DFT results

| compound | symmetry | method | remark | result | experimental value |
|---|---|---|---|---|---|
| Pd3Ag2S | P4132 | DFT (r2SCAN) | - | highest phonon frequency ω_max 399 1/cm; centroid of the phonon DOS 139 1/cm; Debye temperature θD from the average phonon frequency 267 K; widest gap in the phonon density of states 142 1/cm; zero-point vibrational energy 25.9 meV per atom; specific heat capacity at constant volume cV (T = 298 K) 0.250 J g⁻¹ K⁻¹ | Debye temperature 230 K (single crystal, calorimetric, T^3 term of low-temperature heat capacity in 1 T) |
| SnGe₂Se₃ | P3m1, #156 | r²SCAN+rVV10 | - | highest phonon frequency ω_max 202 1/cm; centroid of the phonon DOS 110 1/cm; Debye temperature θD from the average phonon frequency 211 K; widest gap in the phonon density of states 0 1/cm; zero-point vibrational energy 20.5 meV per atom; specific heat capacity at constant volume cV (T = 298 K) 0.291 J g⁻¹ K⁻¹ | - |
| Fr₂NaCmBr₆ | Fm-3m, #225 | r²SCAN+rVV10 | - | highest phonon frequency ω_max 210 1/cm; maximum ωLO(Γ) 207 1/cm; centroid of the phonon DOS 82 1/cm; Debye temperature θD from the average phonon frequency 157 K; widest gap in the phonon density of states 54 1/cm; zero-point vibrational energy 15.2 meV per atom | - |
| SrFeN₃ | Cmcm, #63 | DFT (r2SCAN) | has imaginary modes; may be too low, without LO-TO splitting | highest phonon frequency ω_max 1584 1/cm | - |